LiBaCoF6 (P21/c): theory against experiment

Volume
- calculated, r²SCAN+U: 13.11 Å³/atom
- measured: 13.24 Å³/atom (diffraction)